With DFT-r2SCAN, we obtain for AgAl3As2Se2 (P-4m2) an energy of formation of -0.67 eV/atom.

With DFT-r2SCAN, we obtain for MoRu (Cmmm, #65) an energy of formation of 0.01 eV/atom.

Calculations on ScHf$_2$N$_3$ (P$\bar{3}$m1, #164) with DFT-r2SCAN yield an energy of formation of -2.06 eV/atom.

With revTPSS, we obtain for LaMgAg (P$\bar{6}$2m, #189) an energy of formation of -0.23 eV/atom.

Calculations on TaGa3 (I4/mmm) with DFT-r2SCAN yield an energy of formation of -0.20 eV/atom.

With DFT-r2SCAN, we obtain for Zr$_4$C$_3$N (R$\bar{3}$m, #166) an energy of formation of -1.28 eV/atom.

With r2SCAN+rVV10, we obtain for Ga$_2$AlPSe$_3$ (Cm, #8) an energy of formation of -0.72 eV/atom.

Calculations on Ag$_2$MgGeS$_4$ (Pmn2$_1$, #31) with r2SCAN+rVV10 yield an energy of formation of -0.64 eV/atom.

With DFT-r2SCAN, we obtain for Ba9Sc2Si6O24 (R-3) an energy of formation of -3.33 eV/atom.

With DFT-r2SCAN, we obtain for NbFeGe (P$\bar{6}$2m, #189) an energy of formation of -0.35 eV/atom.

Calculations on Fe$_7$Sb$_{10}$O$_{18}$Br$_8$ (P$\bar{1}$, #2) with r2SCAN+U+rVV10 yield an energy of formation of -1.36 eV/atom.

With DFT-r2SCAN, we obtain for Bi$_2$O$_2$(SO$_4$) (C2/c, #15) an energy of formation of -1.48 eV/atom.

Calculations on Bi2FeGaO6 (P1) with DFT-r2SCAN yield an energy of formation of -1.57 eV/atom.

With r2SCAN+U, we obtain for Fe$_8$O$_9$ (P$\bar{1}$, #2) an energy of formation of -1.48 eV/atom.

Calculations on Ni$_4$Ir (I4/mmm, #139) with DFT-r2SCAN yield an energy of formation of 0.06 eV/atom.

Calculations on cristobalite-like GeSe2 (I-42d) with r2SCAN+rVV10 yield an energy of formation of -0.30 eV/atom. In experiments on GeSe2 (phase not stated), the formation enthalpy is -93.2 kJ/mol (298.15 K).

Calculations on rock-salt SrO (Fm-3m) with r2SCAN+rVV10 yield an energy of formation of -3.04 eV/atom. In experiments on it, the formation enthalpy is -592 kJ/mol (298 K).

Calculations on Na3BiO4 (P2/c) with DFT-r2SCAN yield an energy of formation of -1.54 eV/atom. As measured, it has a formation enthalpy of -291 kcal/mol (298 K).

Calculations on La3Ni2In7 (Cmmm) with DFT-r2SCAN yield an energy of formation of -0.54 eV/atom.

Calculations on Ti$_3$ZnC$_2$ MAX phase with DFT-PBEsol yield an energy of formation of -0.72 eV/atom.

Calculations on NiAs-type TiSb (P6$_3$/mmc, #194) (non-spin-polarized) with DFT-r2SCAN yield an energy of formation of -0.57 eV/atom. Measurements on TiSb (P63/mmc) find a formation enthalpy of -126.6 kJ/mol (powder, 298 K, high-temperature direct synthesis calorimetry).

Calculations on CuMg2O3 (Immm) with r2SCAN+U yield an energy of formation of -2.24 eV/atom.

Calculations on monoclinic Ga$_2$Se$_3$ with r2SCAN+rVV10 yield an energy of formation of -0.69 eV/atom. As measured, Ga2Se3 (cubic, F-43m) has a formation enthalpy of -408.8 kJ/mol (298 K).

With DFT-r2SCAN, we obtain for KLiS (P4/nmm, #129) an energy of formation of -1.43 eV/atom.